First-principles data

Crystal	Symmetry	Case	lab value	Theory	V/N [Å^3/atom]
tetragonal beryllium monoxide	P42/mnm	-	volume = 6.97 Å³/atom (diffraction)	WC	7.3
PtIn2	Fm-3m	+1.2% biaxial strain in the (111) plane	unstrained PtIn2 (Fm-3m): volume = 21.48 Å³/atom (diffraction)	r2SCAN-L	22.6